* hexagonal BBeTi in No. 194: r2SCAN volume 9.7 Å³ per atom
* orthorhombic HfPdSb in No. 62: r2SCAN volume 19.3 Å³ per atom
* Tl3NbS4 in I-43m: r2SCAN+rVV10 volume 27.8 Å³ per atom
* hexagonal S2SnTa in No. 194: r2SCAN volume 21.0 Å³ per atom [experiment: volume = 20.49 Å³/atom (diffraction)]